DFT results

SrFe$_{3}$O(PO$_{4}$)$_{3}$ in P2$_{1}$/m / r2SCAN+U / average volume per atom: 12.3 Å^3/atom [experimental value: volume = 12.16 Å³/atom (diffraction)]
Ba$_{x}$Sr$_{1-x}$S$_{3}$ (x = 0.733) in P-42$_{1}$m, random alloy / r2SCAN+rVV10 / average volume per atom: 23.9 Å^3/atom
Cu$_{2}$Cd$_{0.5}$Zn$_{0.5}$GeSe$_{4}$ in I-42m, random alloy / r2SCAN / average volume per atom: 22.4 Å^3/atom
cobalt sulfarsenide (CoAsS) in Pmn2$_{1}$ / r2SCAN / average volume per atom: 14.7 Å^3/atom [experimental value: CoAsS (Pca21): volume = 14.51 Å³/atom (diffraction)]
FeNiMnAl in I4/mmm, random alloy / r2SCAN / average volume per atom: 12.3 Å^3/atom
Bi$_{2}$O$_{2}$(SeO$_{4}$) in Ccce / r2SCAN / average volume per atom: 13.9 Å^3/atom
Ca(Au$_{1-x}$Zn$_{x}$)$_{2}$ (x = 0.75) in Imma, random alloy / r2SCAN / average volume per atom: 21.0 Å^3/atom
Ni$_{1-x}$Pd$_{x}$ (x = 0.508) in Fm-3m, random alloy / r2SCAN / average volume per atom: 13.1 Å^3/atom
YbAu$_{4}$ in I4/m / r2SCAN / average volume per atom: 19.1 Å^3/atom [experimental value: volume = 18.13 Å³/atom (diffraction)]
Cd$_{x}$Zn$_{1-x}$Se (x = 0.371) in F-43m, random alloy / r2SCAN+rVV10 / average volume per atom: 24.5 Å^3/atom
Hf2InC MAX phase in P63/mmc / r2SCAN / average volume per atom: 17.6 Å^3/atom
V0.25Hf0.75B2 in P6/mmm, random alloy / r2SCAN / average volume per atom: 9.4 Å^3/atom